Au [R-3m]; WC; atomic volume: 17.1 Å³ per atom [experiment: Au (Fm-3m): volume 16.96 Å³/atom (diffraction)]
Al2PbBr6 [R3]; vdW-DF2; atomic volume: 36.3 Å³ per atom
KAlS₂ [P4̄m2]; PBEsol; atomic volume: 25.7 Å³ per atom
Cr₄Zn [I4/m]; vdW-DF3-opt1; atomic volume: 11.6 Å³ per atom